Simulation summary

crystal; space group; case; functional; remark; result; measured
elpasolite K₂NaScF₆; -; -; r²SCAN; -; volume per atom 15.0 Å³/atom; volume = 15.20 Å³/atom (diffraction)
ScMoO4; P-1; -; r²SCAN; -; electronic dielectric constant 6.80; -
trilithium phosphide; P6/mmm, No. 191; element: Li; r²SCAN; -; avg. screening shift (Li 1s) 1.53 eV; -
SrMg₂N₂; P3̄m1, No. 164; -; r2SCAN+rVV10; -; electron effective mass 0.48 m₀; -
Cs3Ge2Br9; P3m1; -; r2SCAN+rVV10 with independent particles and HSE06's gap; -; "high-frequency dielectric constant ε∞ in the independent-particle approximation 5.01; variation of the optical absorption onset with polarisation 0.00 eV; photovoltaic efficiency limit for an absorber thickness of 50 nm 14.0 %; linear absorption coefficient at a wavelength of 589 nm 5.86 per μm"; -
Fe₂BeSi; Fm3̄m, No. 225; -; PBE; -; magnetic moment per atom 0.28 μB per atom; -
ZnFe₇O₈; P1̄, No. 2; -; r2SCAN+U; -; magnetic moment per atom 0.25 μB per atom; -
indium monochloride; P6₃mc, No. 186; -; GW (G0W0 from r2SCAN); -; calculated band-gap energy 3.62 eV; -
PtBr₂F; Immm, No. 71; -; optB86b-vdW; -; volume per atom 22.3 Å³/atom; -
thenardite-type cadmium orthosilicate; -; -; r²SCAN; -; "hole effective mass in the heaviest direction 4.17 m₀; splitting between the top two valence bands at the VBM 0.12 eV; minimum energy separation to the next conduction band for states near the CBM 3.57 eV; closest approach in energy of the top valence band to the next lower band around the VBM 0.00 eV"; -
Sr₂YSbO₆; R3̄, No. 148; -; r²SCAN; -; electron effective mass 0.44 m₀; -
RbTlWO₄; C2, No. 5; -; r²SCAN; without LO-TO splitting; highest optical phonon frequency at Γ 942 cm^-1; -